Relaxed structures from a DFT study of Rh on Te's site in TeO2 (P41212)

They can include metastable forms and reference structures, such as a clean host or a free molecule. Learned potentials proposed many of the starting structures, and made any amorphous part.

A periodic cell (O32RhTe15, charge -1), relaxed in r2SCAN with forces of up to 0.22 eV/Å left:
48
Lattice="-9.6885 0 0 0 -9.6885 0 -4.8443 -4.8443 7.7035" pbc="T T T"
Te -9.537 -4.729 0.006
O -8.024 -1.169 0.414
O -3.113 -1.178 0.45
O -7.971 -6.026 0.517
O -3.118 -6.017 0.54
O -4.153 -8.44 1.416
O -8.988 -3.615 1.422
O -4.133 -3.555 1.397
O -9.003 -8.449 1.524
Te -7.451 -2.229 1.846
Te -7.487 -7.212 1.924
Te -2.519 -2.243 1.887
Te -2.565 -7.142 1.953
O -10.896 -10.294 2.26
O -10.944 -5.52 2.429
O -6.138 -10.303 2.456
O -6.103 -5.55 2.564
O -8.564 -11.431 3.285
O -3.645 -11.379 3.291
O -8.561 -6.622 3.364
O -3.673 -6.61 3.383
Te -9.816 -9.817 3.773
Te -4.973 -9.815 3.851
Te -9.832 -4.99 3.85
Te -4.975 -4.969 3.932
O -11.452 -8.514 4.324
O -11.45 -3.698 4.334
O -6.525 -8.472 4.417
O -6.588 -3.714 4.411
O -10.38 -10.937 5.156
O -5.468 -10.972 5.25
O -10.371 -6.092 5.276
O -5.444 -6.032 5.465
Te -12.045 -12.322 5.779
Te -11.986 -7.409 5.754
Te -7.083 -7.358 5.826
Te -7.073 -12.296 5.854
O -13.276 -4.158 6.162
O -13.282 -8.999 6.29
O -8.393 -8.972 6.31
O -8.456 -4.148 6.284
O -10.864 -12.814 7.188
O -10.858 -7.96 7.163
O -6.005 -12.868 7.279
O -6.018 -7.956 7.26
Rh -14.348 -14.352 7.689
Te -9.572 -14.383 7.699
Te -9.528 -9.527 7.702

A periodic cell (O32RhTe15, charge -1, atomic moments summing to 2 μB), relaxed in r2SCAN with forces of up to 0.22 eV/Å left:
48
Lattice="-9.6885 0 0 0 -9.6885 0 -4.8443 -4.8443 7.7035" pbc="T T T"
Te -9.568 -4.697 0.004
Te -4.708 -4.714 0.004
O -3.094 -6.029 0.505
O -3.142 -1.188 0.528
O -7.933 -1.049 0.46
O -8.1 -6.087 0.61
O -4.173 -8.417 1.407
O -4.158 -3.617 1.424
O -9.008 -3.538 1.382
O -9.146 -8.491 1.779
Te -2.543 -7.162 1.91
Te -2.554 -2.272 1.946
Te -7.445 -2.186 1.859
Te -7.526 -7.219 2.005
O -6.113 -10.312 2.431
O -10.874 -5.561 2.414
O -6.141 -5.58 2.437
O -11.083 -10.349 2.516
O -3.745 -11.467 3.329
O -8.579 -11.395 3.292
O -3.642 -6.604 3.319
O -8.49 -6.574 3.502
Te -9.857 -9.825 3.839
Te -4.984 -9.805 3.841
Te -9.81 -4.968 3.85
Te -5 -5.027 3.83
O -11.402 -3.607 4.194
O -6.644 -8.584 4.368
O -11.437 -8.473 4.388
O -6.547 -3.714 4.418
O -5.514 -6.236 5.181
O -10.416 -10.964 5.262
O -5.478 -10.93 5.258
O -10.418 -6 5.299
Te -11.99 -12.289 5.682
Te -12.006 -7.394 5.811
Te -7.109 -7.39 5.764
Te -7.006 -12.275 5.857
O -13.318 -4.288 5.938
O -13.234 -9.03 6.319
O -8.441 -9.009 6.302
O -8.328 -4.171 6.359
O -10.891 -12.91 7.079
O -5.81 -12.686 7.248
O -6.005 -7.967 7.171
O -10.853 -7.926 7.206
Te -9.526 -14.414 7.702
Rh -14.014 -14.02 7.672

A periodic cell (O32RhTe15, charge +1, atomic moments summing to 1.8 μB), relaxed in r2SCAN with forces of up to 0.37 eV/Å left:
48
Lattice="-9.6885 0 0 0 -9.6885 0 -4.8443 -4.8443 7.7035" pbc="T T T"
Te -4.67 -9.548 0.003
Te -9.532 -4.738 0.006
Te -4.697 -4.682 0.013
O -8.26 -1.35 0.304
O -7.938 -6.062 0.524
O -3.136 -6.029 0.532
O -3.166 -1.257 0.48
O -8.894 -8.674 1.308
O -4.125 -8.467 1.444
O -8.969 -3.685 1.47
O -4.195 -3.624 1.481
Te -7.521 -2.229 1.839
Te -7.473 -7.202 1.943
Te -2.591 -7.102 1.985
Te -2.589 -2.294 1.958
O -11.043 -10.309 2.375
O -6.223 -10.273 2.452
O -11.055 -5.442 2.474
O -6.219 -5.661 2.684
O -8.647 -11.412 3.26
O -8.748 -6.763 3.25
O -3.734 -11.444 3.351
O -3.741 -6.609 3.407
Te -9.851 -9.762 3.714
Te -5.021 -9.816 3.835
Te -9.823 -5.018 3.83
Te -5.001 -4.966 3.933
O -11.438 -8.515 4.337
O -6.583 -3.631 4.316
O -11.302 -3.54 4.32
O -6.487 -8.369 4.43
O -10.283 -10.83 5.247
O -5.561 -10.911 5.276
O -10.406 -6.061 5.28
O -5.397 -5.814 5.632
Te -11.779 -12.083 5.724
Te -7.07 -12.299 5.82
Te -11.972 -7.42 5.779
Te -7.12 -7.396 5.906
O -13.107 -4.179 6.13
O -13.236 -9.042 6.309
O -8.371 -8.95 6.335
O -8.337 -4.211 6.316
O -5.847 -12.889 7.157
O -10.751 -12.735 7.155
O -10.82 -7.935 7.182
O -5.978 -7.968 7.285
Rh -14.25 -4.679 7.407

A periodic cell (O32RhTe15, charge +3, atomic moments summing to 1.8 μB), relaxed in r2SCAN with forces of up to 0.58 eV/Å left:
48
Lattice="-9.6885 0 0 0 -9.6885 0 -4.8443 -4.8443 7.7035" pbc="T T T"
Te -9.522 -4.67 0.003
Te -4.708 -4.677 0.004
O -7.954 -6.014 0.526
O -3.099 -5.868 0.497
O -2.967 -1.026 0.501
Rh -9.684 -9.637 0.687
O -8.099 -1.067 0.711
O -4.224 -8.306 1.32
O -8.975 -3.543 1.429
O -4.193 -3.457 1.381
O -9.186 -8.336 1.81
Te -2.594 -7.081 1.844
Te -2.594 -2.321 1.821
Te -7.333 -2.34 1.914
Te -7.293 -7.017 1.963
O -6.035 -10.406 2.323
O -10.525 -10.452 2.378
O -10.907 -5.579 2.389
O -5.958 -5.559 2.37
O -3.503 -11.298 3.307
O -3.622 -6.617 3.347
O -8.381 -6.471 3.396
O -8.197 -11.572 3.627
Te -4.982 -9.819 3.772
Te -9.86 -5.015 3.846
Te -4.921 -5.061 3.891
Te -9.765 -9.695 3.97
O -6.633 -8.585 4.328
O -6.603 -3.84 4.253
O -11.399 -8.652 4.35
O -11.583 -3.811 4.41
O -5.546 -11.077 5.074
O -10.332 -11.052 5.214
O -10.351 -6.227 5.202
O -5.444 -6.228 5.254
Te -7.233 -12.193 5.389
Te -11.899 -12.154 5.671
Te -11.974 -7.434 5.747
Te -7.082 -7.398 5.733
O -13.272 -9.035 6.243
O -8.54 -8.992 6.212
O -8.477 -4.084 6.175
O -4.546 -13.559 6.732
O -5.776 -12.995 7.079
O -11.022 -12.91 7.144
O -6.035 -7.98 7.205
O -10.933 -7.907 7.228
Te -9.52 -14.354 7.637

A periodic cell (O32RhTe15, charge -3), relaxed in r2SCAN with forces of up to 0.14 eV/Å left:
48
Lattice="-9.6885 0 0 0 -9.6885 0 -4.8443 -4.8443 7.7035" pbc="T T T"
Rh -9.039 -9.029 0.019
Te -9.632 -4.652 0.001
Te -4.739 -4.731 0.012
O -3.117 -6.046 0.518
O -7.855 -0.983 0.483
O -3.062 -1.173 0.574
O -8.186 -5.95 0.658
O -9.088 -3.438 1.341
O -4.166 -8.453 1.4
O -4.159 -3.596 1.387
Te -7.813 -7.398 1.843
O -9.442 -8.41 1.937
Te -2.523 -7.195 1.894
Te -7.454 -2.169 1.864
Te -2.524 -2.279 1.995
O -6.039 -5.594 2.329
O -6.099 -10.321 2.446
O -10.857 -5.579 2.387
O -11.106 -10.402 2.623
O -3.788 -11.499 3.323
O -8.552 -11.398 3.323
O -3.593 -6.624 3.325
O -8.469 -6.523 3.487
Te -4.985 -5.044 3.741
Te -9.791 -4.992 3.837
Te -4.969 -9.818 3.853
Te -9.889 -9.842 3.969
O -11.363 -3.627 4.186
O -6.651 -8.651 4.393
O -11.468 -8.456 4.396
O -6.549 -3.711 4.389
O -5.549 -6.263 5.088
O -5.462 -10.952 5.26
O -10.413 -6.023 5.3
O -10.455 -10.929 5.361
Te -7.122 -7.37 5.7
Te -12.184 -12.609 5.793
Te -7.008 -12.292 5.841
Te -12.037 -7.361 5.809
O -13.223 -4.538 5.821
O -13.311 -8.995 6.3
O -8.46 -8.992 6.33
O -8.288 -4.233 6.362
O -10.812 -13.025 7.05
O -6.03 -7.897 7.135
O -5.838 -12.692 7.237
O -10.908 -7.947 7.203
Te -9.502 -14.469 7.701

A periodic cell (O32RhTe15, charge -2, atomic moments summing to 0.9 μB), relaxed in r2SCAN with forces of up to 0.20 eV/Å left:
48
Lattice="-9.6885 0 0 0 -9.6885 0 -4.8443 -4.8443 7.7035" pbc="T T T"
Rh -9.247 -9.244 0.006
Te -9.569 -4.694 0.018
Te -4.701 -4.697 0.007
O -3.08 -6.006 0.517
O -3.09 -1.14 0.537
O -7.892 -1.045 0.454
O -8.113 -6.057 0.612
O -4.17 -8.396 1.387
O -4.14 -3.574 1.4
O -9.015 -3.53 1.392
O -9.166 -8.412 1.831
Te -2.529 -7.165 1.902
Te -7.438 -2.174 1.866
Te -2.518 -2.236 1.949
Te -7.593 -7.26 1.987
O -10.843 -5.566 2.413
O -6.101 -5.559 2.414
O -11.056 -10.339 2.542
O -6.098 -10.297 2.452
O -3.736 -11.457 3.321
O -8.559 -11.4 3.311
O -3.617 -6.595 3.318
O -8.444 -6.537 3.53
Te -4.982 -5.004 3.807
Te -9.848 -9.825 3.908
Te -4.961 -9.806 3.86
Te -9.8 -4.954 3.858
O -11.378 -3.6 4.186
O -6.614 -8.586 4.402
O -11.445 -8.462 4.398
O -6.562 -3.717 4.406
O -5.493 -6.215 5.172
O -10.403 -10.943 5.302
O -5.449 -10.948 5.266
O -10.413 -5.999 5.301
Te -12.105 -12.434 5.725
Te -7.022 -12.28 5.848
Te -12.012 -7.371 5.813
Te -7.082 -7.361 5.767
O -13.263 -4.313 5.883
O -13.249 -9.009 6.327
O -8.424 -8.977 6.318
O -8.38 -4.166 6.324
O -10.906 -12.954 7.105
O -10.858 -7.923 7.2
O -5.989 -7.928 7.185
O -5.897 -12.737 7.263
Te -9.543 -14.408 7.7

A periodic cell (O32RhTe15, atomic moments summing to 0.9 μB), relaxed in r2SCAN with forces of up to 0.28 eV/Å left:
48
Lattice="-9.6885 0 0 0 -9.6885 0 -4.8443 -4.8443 7.7035" pbc="T T T"
Te -4.673 -9.546 0.001
Te -9.519 -4.754 0.004
O -8.264 -1.322 0.334
O -7.961 -6.091 0.5
O -3.129 -6.035 0.528
O -3.136 -1.238 0.479
O -8.952 -8.605 1.386
O -4.118 -8.474 1.443
O -4.184 -3.608 1.44
O -8.948 -3.698 1.463
Te -7.521 -2.222 1.842
Te -7.518 -7.277 1.913
Te -2.575 -7.111 1.977
Te -2.583 -2.289 1.954
O -11.058 -10.324 2.413
O -6.234 -10.257 2.467
O -11.025 -5.457 2.46
O -6.205 -5.629 2.681
O -3.766 -11.453 3.322
O -8.649 -11.434 3.268
O -8.723 -6.753 3.275
O -3.711 -6.612 3.396
Te -9.856 -9.782 3.753
Te -5.012 -9.809 3.835
Te -9.802 -5.029 3.825
Te -4.994 -4.95 3.912
O -11.443 -8.498 4.34
O -11.304 -3.557 4.314
O -6.591 -3.616 4.328
O -6.469 -8.375 4.44
O -5.545 -10.906 5.277
O -10.307 -10.845 5.26
O -10.4 -6.059 5.28
O -5.386 -5.843 5.593
Te -7.074 -12.284 5.824
Te -11.856 -12.174 5.754
Te -11.985 -7.404 5.775
Te -7.072 -7.352 5.894
O -13.099 -4.183 6.095
O -13.241 -9.031 6.305
O -8.361 -8.929 6.328
O -8.345 -4.203 6.314
O -5.857 -12.874 7.157
O -10.748 -12.754 7.169
O -10.836 -7.934 7.175
O -5.967 -7.957 7.285
Rh -14.267 -14.351 7.433
Te -9.533 -9.52 7.69

A periodic cell (O32RhTe15, atomic moments summing to 2.9 μB), relaxed in r2SCAN with forces of up to 0.22 eV/Å left:
48
Lattice="-9.6885 0 0 0 -9.6885 0 -4.8443 -4.8443 7.7035" pbc="T T T"
Te -4.68 -9.574 0.006
O -8.011 -1.025 0.434
O -3.084 -6.032 0.494
O -3.152 -1.186 0.529
O -8.076 -6.088 0.623
O -4.18 -8.412 1.409
O -4.16 -3.62 1.423
O -9.013 -3.512 1.361
O -9.118 -8.547 1.759
Te -2.555 -7.151 1.916
Te -2.57 -2.283 1.946
Te -7.47 -2.192 1.858
Te -7.391 -7.106 2.047
O -6.137 -10.331 2.427
O -10.882 -5.558 2.417
O -6.128 -5.548 2.447
O -11.105 -10.356 2.529
O -3.766 -11.497 3.336
O -8.586 -11.404 3.289
O -3.656 -6.593 3.329
O -8.477 -6.571 3.494
Te -9.868 -9.813 3.827
Te -4.995 -9.847 3.846
Te -9.818 -4.962 3.848
Te -4.967 -5.011 3.874
O -11.402 -3.602 4.203
O -6.623 -8.564 4.355
O -11.42 -8.464 4.372
O -6.552 -3.711 4.396
O -5.515 -6.206 5.206
O -5.498 -10.953 5.287
O -10.39 -10.949 5.27
O -10.414 -6.003 5.295
Te -11.952 -12.239 5.671
Te -7.033 -12.313 5.849
Te -11.988 -7.388 5.798
Te -7.115 -7.404 5.765
O -13.344 -4.254 5.942
O -13.221 -9.035 6.305
O -8.432 -9.012 6.286
O -8.34 -4.18 6.344
O -10.908 -12.908 7.084
O -6 -7.986 7.166
O -10.846 -7.916 7.203
O -5.852 -12.858 7.256
Rh -14 -14.011 7.701
Te -9.545 -9.551 7.696
Te -14.409 -9.525 7.688

A periodic cell (O32RhTe15, charge +2, atomic moments summing to 2.7 μB), relaxed in r2SCAN with forces of up to 0.33 eV/Å left:
48
Lattice="-9.6885 0 0 0 -9.6885 0 -4.8443 -4.8443 7.7035" pbc="T T T"
Te -4.666 -9.552 0.008
Te -9.519 -4.745 0.003
Te -4.698 -4.684 0.021
O -8.271 -1.338 0.263
O -3.127 -6.032 0.514
O -3.161 -1.262 0.483
O -7.895 -6.048 0.563
O -8.961 -8.682 1.207
O -4.128 -8.461 1.448
O -8.971 -3.668 1.458
O -4.195 -3.64 1.497
Te -7.527 -2.236 1.83
Te -7.341 -7.086 2.026
Te -2.591 -7.092 1.978
Te -2.591 -2.292 1.97
O -11.049 -10.321 2.402
O -6.245 -10.28 2.444
O -11.057 -5.443 2.471
O -6.179 -5.615 2.688
O -8.713 -6.732 3.248
O -8.637 -11.425 3.253
O -3.754 -11.454 3.36
O -3.74 -6.589 3.41
Te -9.862 -9.762 3.742
Te -5.034 -9.833 3.831
Te -9.839 -5.009 3.837
Te -4.942 -4.94 3.97
O -11.43 -8.536 4.344
O -6.558 -3.646 4.298
O -11.326 -3.547 4.337
O -6.486 -8.347 4.418
O -5.59 -10.917 5.282
O -10.259 -10.848 5.265
O -10.404 -6.079 5.274
Te -11.776 -12.078 5.742
O -5.352 -5.792 5.665
Te -7.102 -12.307 5.776
Te -11.959 -7.429 5.78
Te -7.137 -7.424 5.921
O -13.164 -4.124 6.083
O -13.232 -9.052 6.302
O -8.383 -8.955 6.322
O -8.357 -4.214 6.299
O -5.913 -12.969 7.123
O -10.772 -12.756 7.173
O -10.819 -7.939 7.191
O -5.981 -8.011 7.282
Rh -14.268 -4.683 7.4

A periodic cell (O32RhTe15, charge +4, atomic moments summing to 2.7 μB), relaxed in r2SCAN with forces of up to 0.75 eV/Å left:
48
Lattice="-9.6885 0 0 0 -9.6885 0 -4.8443 -4.8443 7.7035" pbc="T T T"
O -7.962 -6.02 0.517
O -3.118 -5.836 0.477
O -2.931 -0.986 0.516
O -8.152 -1.047 0.73
Rh -9.74 -9.686 0.774
O -4.235 -8.278 1.315
O -4.222 -3.432 1.349
O -8.951 -3.529 1.419
Te -2.592 -7.05 1.815
Te -2.62 -2.342 1.806
O -9.23 -8.325 1.851
Te -7.331 -2.33 1.937
Te -7.314 -7.03 1.953
O -6.033 -10.408 2.314
O -10.465 -10.477 2.407
O -10.906 -5.567 2.372
O -5.948 -5.593 2.351
O -3.507 -11.295 3.296
O -3.602 -6.627 3.343
O -8.38 -6.47 3.397
O -8.194 -11.558 3.653
Te -4.977 -9.812 3.768
Te -9.869 -5.014 3.841
Te -4.9 -5.096 3.861
Te -9.719 -9.656 4.05
O -6.588 -3.847 4.216
O -6.634 -8.596 4.32
O -11.371 -8.65 4.365
O -11.573 -3.797 4.379
O -5.542 -11.073 5.078
O -10.316 -11.048 5.236
O -10.358 -6.216 5.207
O -5.436 -6.247 5.236
Te -7.193 -12.223 5.382
Te -11.885 -12.16 5.66
Te -11.98 -7.422 5.748
Te -7.06 -7.383 5.712
O -13.277 -9.034 6.223
O -8.62 -9.003 6.159
O -8.458 -4.043 6.171
O -4.539 -13.645 6.777
O -5.739 -13.033 7.118
O -11.023 -12.943 7.133
O -6.052 -7.987 7.201
O -10.964 -7.885 7.251
Te -9.505 -14.332 7.638
Te -14.357 -9.509 7.699
Te -9.599 -9.522 7.694

A periodic cell (O32RhTe15, charge -5), relaxed in r2SCAN with forces of up to 0.18 eV/Å left:
48
Lattice="-9.6885 0 0 0 -9.6885 0 -4.8443 -4.8443 7.7035" pbc="T T T"
Rh -8.951 -8.935 0.028
Te -9.658 -4.729 0
Te -4.749 -4.747 0.013
O -3.119 -6.068 0.5
O -7.906 -1.07 0.492
O -3.059 -1.177 0.591
O -8.148 -5.933 0.656
O -4.203 -8.49 1.405
O -4.132 -3.605 1.38
O -9.125 -3.528 1.362
Te -7.778 -7.425 1.802
Te -2.497 -7.219 1.879
Te -7.44 -2.25 1.875
O -9.428 -8.365 1.979
Te -2.487 -2.284 1.994
O -5.997 -5.537 2.292
O -10.853 -5.637 2.417
O -6.105 -10.349 2.466
O -11.06 -10.403 2.627
O -8.564 -11.45 3.317
O -3.748 -11.489 3.321
O -3.592 -6.58 3.307
O -8.406 -6.469 3.477
Te -4.972 -5 3.727
Te -9.758 -4.973 3.837
Te -4.965 -9.804 3.852
Te -9.85 -9.828 3.987
O -11.325 -3.552 4.197
O -6.649 -8.6 4.387
O -11.424 -8.45 4.415
O -6.6 -3.712 4.386
O -5.562 -6.21 5.085
O -5.499 -10.946 5.243
O -10.471 -6.017 5.272
O -10.406 -10.88 5.404
Te -7.133 -7.336 5.707
Te -12.202 -12.588 5.819
Te -7.089 -12.278 5.829
Te -12.057 -7.334 5.83
O -13.177 -4.533 5.793
O -13.344 -9.03 6.293
O -8.461 -8.981 6.333
O -8.375 -4.277 6.338
O -10.796 -12.997 7.047
O -6.035 -7.899 7.117
O -5.918 -12.74 7.224
O -10.919 -7.96 7.22
Te -9.574 -14.504 7.699

A periodic cell (O32RhTe15, charge -4, atomic moments summing to 1 μB), relaxed in r2SCAN with forces of up to 0.16 eV/Å left:
48
Lattice="-9.6885 0 0 0 -9.6885 0 -4.8443 -4.8443 7.7035" pbc="T T T"
Rh -8.951 -8.939 0.024
Te -9.629 -4.697 0.005
Te -4.725 -4.719 0.012
O -3.125 -6.033 0.531
O -7.903 -1.191 0.488
O -3.027 -1.138 0.574
O -8.153 -5.905 0.658
O -4.202 -8.451 1.388
O -4.137 -3.56 1.368
O -9.121 -3.531 1.402
Te -7.817 -7.436 1.778
Te -2.524 -7.196 1.895
Te -7.456 -2.296 1.895
O -9.484 -8.328 1.971
Te -2.49 -2.254 1.993
O -5.986 -5.512 2.305
O -10.864 -5.606 2.392
O -6.136 -10.357 2.457
O -11.064 -10.388 2.616
O -3.767 -11.475 3.313
O -8.574 -11.444 3.32
O -3.599 -6.605 3.326
O -8.44 -6.48 3.483
Te -4.978 -4.99 3.746
Te -9.776 -5.001 3.835
Te -4.997 -9.836 3.851
Te -9.842 -9.834 3.97
O -11.332 -3.576 4.192
O -6.631 -8.612 4.398
O -11.452 -8.453 4.391
O -6.594 -3.724 4.387
O -5.541 -6.21 5.102
O -5.511 -10.975 5.25
O -10.441 -6.026 5.298
O -10.387 -10.862 5.399
Te -7.096 -7.336 5.715
Te -12.207 -12.632 5.831
Te -7.134 -12.29 5.809
Te -12.037 -7.36 5.811
O -13.131 -4.595 5.799
O -13.302 -9.03 6.311
O -8.417 -8.98 6.349
O -8.372 -4.27 6.302
O -10.769 -13.004 7.046
O -5.991 -7.867 7.139
O -6.032 -12.735 7.221
O -10.883 -7.958 7.184
Te -9.538 -14.475 7.694

A periodic cell (O32RhTe15, charge +4, atomic moments summing to 2.7 μB), relaxed in r2SCAN with forces of up to 0.26 eV/Å left:
48
Lattice="-9.6885 0 0 0 -9.6885 0 -4.8443 -4.8443 7.7035" pbc="T T T"
O -2.944 -1.01 0.422
O -7.906 -6.007 0.538
O -3.063 -5.749 0.458
O -1.53 -8.081 0.602
O -8.31 -1.06 0.724
Rh -9.707 -9.361 0.784
O -4.109 -8.247 1.287
O -4.21 -3.37 1.348
O -8.976 -3.576 1.438
Te -2.63 -7.019 1.726
Te -7.395 -2.261 1.848
Te -2.604 -2.27 1.787
O -8.917 -8.344 2.039
Te -7.208 -6.965 1.977
O -6.086 -10.327 2.283
O -10.755 -5.994 2.344
O -10.563 -10.278 2.366
O -5.836 -5.508 2.354
O -3.532 -11.267 3.26
O -3.497 -6.697 3.344
O -8.215 -6.342 3.459
O -8.2 -11.607 3.661
Te -5.005 -9.784 3.729
Te -9.855 -5.125 3.844
Te -4.901 -5.002 3.935
Te -9.839 -9.654 4.044
O -11.456 -8.624 4.347
O -6.652 -8.601 4.334
O -6.512 -3.843 4.272
O -11.609 -3.937 4.479
O -5.572 -11.053 5.037
O -10.42 -11.075 5.192
O -10.288 -6.33 5.203
O -5.393 -6.282 5.196
Te -7.232 -12.143 5.308
Te -11.927 -12.244 5.7
Te -12.035 -7.404 5.737
Te -7.057 -7.386 5.725
O -8.53 -4.13 6.032
O -13.275 -9.003 6.225
O -8.62 -8.936 6.189
O -4.341 -13.647 6.886
O -10.938 -12.873 7.174
O -6.051 -8.052 7.191
O -10.993 -7.879 7.239
Te -9.471 -14.344 7.572
Te -14.363 -9.518 7.69
Te -9.624 -9.43 7.695

A periodic cell (O32RhTe15, charge +1, atomic moments summing to 1.9 μB), relaxed in r2SCAN with forces of up to 0.30 eV/Å left:
48
Lattice="-9.6885 0 0 0 -9.6885 0 -4.8443 -4.8443 7.7035" pbc="T T T"
Te -9.518 -4.737 0.011
Te -4.667 -4.7 0.002
O -8.031 -1.183 0.396
O -3.101 -6.023 0.534
O -3.137 -1.227 0.451
O -7.9 -6.026 0.576
O -9.008 -8.58 1.416
O -4.161 -8.444 1.415
O -8.993 -3.612 1.429
O -4.138 -3.597 1.436
Te -7.45 -2.252 1.848
Te -2.549 -2.3 1.885
Te -7.289 -7.055 2.021
Te -2.579 -7.136 1.965
O -10.877 -10.311 2.215
O -6.132 -10.35 2.447
O -10.97 -5.531 2.451
O -6.102 -5.565 2.609
O -8.56 -11.423 3.282
O -3.604 -11.406 3.333
O -8.571 -6.662 3.33
O -3.708 -6.627 3.4
Te -9.82 -9.822 3.715
Te -4.977 -9.853 3.852
Te -9.829 -5.017 3.853
Te -4.932 -4.994 4.018
O -11.432 -8.58 4.324
O -6.503 -8.433 4.38
O -11.453 -3.732 4.373
O -6.536 -3.731 4.406
O -10.359 -10.974 5.137
O -5.492 -10.98 5.271
O -10.347 -6.144 5.264
O -5.421 -6.012 5.556
Te -11.873 -12.175 5.711
Te -7.07 -12.324 5.846
Te -11.946 -7.454 5.758
Te -7.109 -7.419 5.846
O -13.359 -4.176 6.221
O -13.24 -9.045 6.3
O -8.391 -9.011 6.282
O -8.42 -4.188 6.278
O -10.827 -12.788 7.146
O -10.82 -7.974 7.18
O -5.993 -12.928 7.27
O -6.02 -8.023 7.262
Rh -14.315 -14.362 7.673
Te -9.547 -14.405 7.696

A periodic cell (O32RhTe15, atomic moments summing to 0.9 μB), relaxed in r2SCAN with forces of up to 0.26 eV/Å left:
48
Lattice="-9.6885 0 0 0 -9.6885 0 -4.8443 -4.8443 7.7035" pbc="T T T"
Te -4.695 -9.528 0.004
Te -9.533 -4.733 0.018
Te -4.681 -4.673 0.005
O -8.218 -1.27 0.387
O -7.969 -6.064 0.512
O -3.117 -6.008 0.549
O -3.152 -1.21 0.477
O -4.131 -8.446 1.435
O -4.168 -3.575 1.442
O -8.971 -8.556 1.471
O -8.969 -3.664 1.469
Te -7.473 -7.22 1.928
Te -2.566 -2.272 1.924
Te -7.496 -2.225 1.854
Te -2.567 -7.114 1.978
O -10.97 -10.303 2.318
O -6.176 -10.291 2.457
O -10.988 -5.482 2.462
O -6.156 -5.583 2.608
O -8.6 -11.406 3.29
O -3.683 -11.409 3.335
O -8.633 -6.692 3.32
O -3.7 -6.605 3.399
Te -9.833 -9.774 3.728
Te -9.805 -5.014 3.847
Te -4.998 -9.813 3.853
Te -4.986 -4.965 3.926
O -11.463 -8.519 4.335
O -6.501 -8.422 4.43
O -6.589 -3.656 4.368
O -11.369 -3.636 4.351
O -10.338 -10.888 5.193
O -5.515 -10.946 5.272
O -10.371 -6.099 5.276
O -5.42 -5.927 5.537
Te -11.868 -12.159 5.739
Te -7.066 -12.29 5.843
Te -11.979 -7.406 5.769
Te -7.081 -7.355 5.867
O -13.182 -4.154 6.166
O -13.265 -9.011 6.31
O -8.375 -8.946 6.328
O -8.379 -4.187 6.307
O -5.906 -12.863 7.23
O -10.767 -12.728 7.165
O -10.848 -7.943 7.181
O -5.995 -7.947 7.285
Rh -14.282 -14.321 7.54

A periodic cell (O32RhTe15, charge -1), relaxed in r2SCAN with forces of up to 0.27 eV/Å left:
48
Lattice="-9.6885 0 0 0 -9.6885 0 -4.8443 -4.8443 7.7035" pbc="T T T"
Te -4.731 -9.536 0.01
Te -9.516 -4.712 0.018
Te -4.657 -4.697 0.043
Rh -9.529 -9.491 0.218
O -3.077 -1.148 0.421
O -7.93 -5.978 0.518
O -7.981 -1.079 0.545
O -3.085 -5.997 0.565
O -4.147 -8.426 1.413
O -8.99 -3.568 1.418
O -4.068 -3.518 1.393
O -9.041 -8.279 1.644
Te -2.462 -2.225 1.832
Te -2.526 -7.156 1.949
Te -7.429 -7.147 1.936
Te -7.406 -2.236 1.888
O -10.706 -10.251 2.114
O -10.88 -5.56 2.444
O -6.038 -10.374 2.464
O -6.009 -5.478 2.462
O -3.507 -11.305 3.268
O -8.474 -11.442 3.357
O -3.638 -6.606 3.371
O -8.404 -6.494 3.414
Te -9.764 -9.842 3.776
Te -4.93 -9.842 3.885
Te -9.834 -4.971 3.892
Te -4.937 -5.009 3.927
O -11.434 -8.53 4.32
O -6.579 -8.612 4.418
O -11.547 -3.865 4.423
O -6.57 -3.785 4.469
O -10.453 -11.021 5.03
O -5.369 -11.056 5.257
O -10.288 -6.161 5.279
O -5.466 -6.199 5.305
Te -11.943 -7.418 5.75
Te -12.121 -12.405 5.815
Te -7.096 -7.42 5.781
Te -7.042 -12.331 5.89
O -13.284 -8.974 6.289
O -8.416 -9.025 6.307
O -13.403 -4.133 6.305
O -8.502 -4.116 6.275
O -10.904 -12.834 7.217
O -10.855 -7.976 7.188
O -6.038 -7.963 7.249
O -6.087 -12.918 7.398

A periodic cell (O32RhTe15, charge -1), relaxed in r2SCAN with forces of up to 0.26 eV/Å left:
48
Lattice="-9.6885 0 0 0 -9.6885 0 -4.8443 -4.8443 7.7035" pbc="T T T"
Te -4.734 -9.545 0.006
Te -9.522 -4.73 0.022
Te -4.67 -4.7 0.026
Rh -9.516 -9.512 0.133
O -3.097 -1.169 0.435
O -7.938 -5.993 0.527
O -7.996 -1.132 0.492
O -3.097 -6.013 0.557
O -4.152 -8.439 1.415
O -8.996 -3.595 1.43
O -4.093 -3.541 1.396
O -9.013 -8.354 1.595
Te -7.445 -7.175 1.934
Te -7.419 -2.247 1.877
Te -2.484 -2.238 1.855
Te -2.546 -7.156 1.957
O -10.771 -10.275 2.155
O -10.908 -5.554 2.442
O -6.079 -10.357 2.467
O -6.051 -5.509 2.514
O -8.508 -11.441 3.329
O -3.553 -11.338 3.283
O -8.472 -6.563 3.398
O -3.657 -6.617 3.382
Te -9.791 -9.837 3.773
Te -4.949 -9.836 3.878
Te -9.829 -4.992 3.876
Te -4.957 -5.003 3.941
O -11.447 -8.535 4.32
O -6.557 -8.56 4.419
O -11.509 -3.804 4.387
O -6.575 -3.759 4.453
O -10.429 -10.995 5.08
O -5.411 -11.027 5.259
O -10.325 -6.141 5.281
O -5.456 -6.136 5.389
Te -12.094 -12.378 5.8
Te -11.963 -7.426 5.755
Te -7.092 -7.402 5.805
Te -7.058 -12.323 5.885
O -13.286 -8.991 6.296
O -8.407 -9.013 6.309
O -13.352 -4.162 6.252
O -8.482 -4.14 6.282
O -10.887 -12.832 7.203
O -10.853 -7.981 7.176
O -6.035 -7.975 7.26
O -6.051 -12.908 7.354
